DFT results

CuSrBaO3 (space group Imm2, #44) by GGA-PBE => unit-cell parameter a 3.714 Å, b lattice parameter 4.096 Å, lattice parameter c 12.95 Å, density 5.671 g/cc, nearest-neighbor distance averaged over all atoms 2.184 Å, min. O–1NN distance 1.930 Å
InGa2AlO6 (space group Cm), +2% biaxial strain in the (010) plane, other dimensions held by GGA-PBE => nearest-neighbor distance averaged over all atoms 1.891 Å, min. Al–1NN distance 1.788 Å, longest Al–X distance (X = first-shell neighbor) 1.840 Å
Ni2CoPtGe2Si2 (space group Pm, #6) by PET-OMat-S (machine-learned potential) => lowest zone-center optical phonon frequency (negative if imaginary) 104.6 cm⁻¹
PbSb2O6-type calcium metaantimonate (space group P-31m, #162) by CHGNet 0.3.0 (machine-learned potential) => atomic volume 13.8 Å³ per atom [observed: volume 13.27 Å³/atom (294 K, diffraction)]
PtSnS4, two-dimensional crystal, uniaxial Δa/a0 = +2%, with a the shortest lattice vector by LDA => effective mass of electrons 0.50 m0
GaBAsSb (space group R3m) by LDA => electronic DOS in a window of about ±0.2 eV centered on the Fermi energy 0.342 states/eV per atom, mean Fermi velocity ⟨vF⟩ 9.207 10⁵ m/s
SnZrS4 (space group P3m1, #156) by PBE0@PBE => calculated smallest direct gap 3.145 eV
Si3C (space group P3m1, #156), (0001) plane strained biaxially by +2.4%, remaining dimensions unchanged by r²SCAN => nearest-neighbor distance averaged over all atoms 2.064 Å, min. Si–1NN distance 1.934 Å, longest Si–X distance (X = first-shell neighbor) 2.367 Å
ZnBi2GeO6 (space group R3) by GGA-PBEsol => calculated smallest direct gap 3.214 eV
tricesium bismuthide (space group Fm-3m, #225), in the Cs3Sb lattice by GGA-PBE => effective mass of electrons 0.12 m0
Ga4SiO8 (space group C2/m, #12) by GGA-PBEsol => reciprocal of the direction-averaged inverse hole effective mass 3.382 m0
AuSb4 (space group C2/c, #15) by GGA-PBE => electronic DOS in a window of about ±0.2 eV centered on the Fermi energy 0.448 states/eV per atom
V2FeBaO7 (space group Pmn21, #31) by PBE+U => unit-cell parameter a 5.262 Å, b lattice parameter 5.922 Å, lattice parameter c 10.85 Å
BiSnSbTe4, two-dimensional crystal, uniaxial strain of +1% in the sheet plane, transverse to the shortest primitive vector by GGA-PBE => effective mass of electrons 0.11 m0
FeCoNi2 (space group R-3m) by EAM (force field) => elastic constant C44 53.76 GPa, Poisson's ratio (Voigt–Reuss–Hill average) 0.327, longitudinal sound speed in the polycrystalline material 5.286 km/s, S-wave velocity of the polycrystalline material 2.681 km/s, elastic-constant Debye temperature TD 400.9 K
PtPdSi (space group Amm2), +1.6% biaxial strain in the (001) plane by LAK => calculated energy band gap 0.00 eV
ZrErC2 (space group R-3m, #166) by SevenNet-0 (machine-learned potential) => elastic constant C44 112.6 GPa, Poisson's ratio (Voigt–Reuss–Hill average) 0.255, longitudinal sound speed in the polycrystalline material 6.376 km/s, S-wave velocity of the polycrystalline material 3.658 km/s, elastic-constant Debye temperature TD 495.3 K
Al4Ni3 (space group C2/m, #12) by r²SCAN (remark: doubtful: it includes the strain energy of another functional's geometry) => formation energy -0.52 eV/atom
RbLiTa2O6 (space group Pmm2) by GGA-PBEsol => unit-cell parameter a 3.991 Å, b lattice parameter 7.964 Å, lattice parameter c 4.016 Å, density 7.161 g/cc, nearest-neighbor distance averaged over all atoms 2.032 Å, min. Li–1NN distance 2.002 Å
cubic perovskite calcium metastannate by CHGNet 0.3.0 (machine-learned potential) => longitudinal sound speed in the polycrystalline material 7.399 km/s, S-wave velocity of the polycrystalline material 3.716 km/s, elastic-constant Debye temperature TD 521.7 K [observed: CaSnO3 (orthorhombic, Pnma): longitudinal speed of sound 6.97 km/s (polycrystal), transverse speed of sound 4.02 km/s (polycrystal)]
Pd4ZrSc (space group F-43m, #216) by PET-OMat-S (machine-learned potential) => formation energy -0.61 eV/atom
Ga3Al4As7 (space group R3m, #160), +1.5% [1-100]/[0001] shear strain by GGA-PBE => reciprocal of the direction-averaged inverse hole effective mass 0.169 m0, elastic strain energy 0.597 meV per atom, shearing stress (τ) 0.542 GPa
ReY3B7 (space group Cmcm, #63), (001)-plane biaxial strain: -2.4% by PET-OMat-S (machine-learned potential) => elastic strain energy 16.33 meV per atom, average of the two in-plane principal stresses (tension taken as positive) -9.475 GPa
MoPF (space group P-6m2, #187) by LDA (remark: doubtful) => largest local magnetic moment (spin contribution) 0.184 μ_B
Ti3HfO8 (space group Immm, #71), +1.5% axial strain along [010] at fixed cross-section by GGA-PBE => nearest-neighbor distance averaged over all atoms 1.977 Å, min. O–1NN distance 1.961 Å, longest O–X distance (X = first-shell neighbor) 2.087 Å
YCsF4 (space group R-3m, #166) by GGA-PBEsol => elastic constant C33 93.79 GPa, elastic constant C44 25.60 GPa, Poisson's ratio (Voigt–Reuss–Hill average) 0.300, longitudinal sound speed in the polycrystalline material 4.362 km/s, S-wave velocity of the polycrystalline material 2.331 km/s, elastic-constant Debye temperature TD 296.0 K
Ti3Zr2HfN6 (space group Cm, #8), (001)-plane biaxial strain: +1.5% by r²SCAN => longest N–X distance (X = first-shell neighbor) 2.306 Å, strain along the (001) plane normal -0.804 %
NdLaO3 (space group P3m1, #156) by SevenNet-l3i5 (machine-learned potential) => G_Hill 34.13 GPa, Hill Young's modulus EH 93.34 GPa, elastic constant C11 200.3 GPa, elastic constant C12 120.8 GPa, elastic constant C13 79.61 GPa, elastic constant C33 136.6 GPa
Sn3Zr3N8 (space group R-3m, #166) by SevenNet-0 (machine-learned potential) => formation energy -0.60 eV/atom
Y2ScInN4 (space group R3m), -2.4% biaxial strain in the (11-20) plane by PET-MAD-S 1.6+D3(BJ) (machine-learned potential) => elastic strain energy 17.95 meV per atom, average of the two in-plane principal stresses (tension taken as positive) -9.506 GPa
InLiC12 (space group P6/mmm, #191) by MACE-MPA-0 (machine-learned potential) (remark: doubtful: it relaxed to a cell whose proportions differ from the given one's by over 8%) => lowest zone-center optical phonon frequency (negative if imaginary) -72.22 cm⁻¹
SnGeO2, sheet by HSEsol => calculated energy band gap 3.83 eV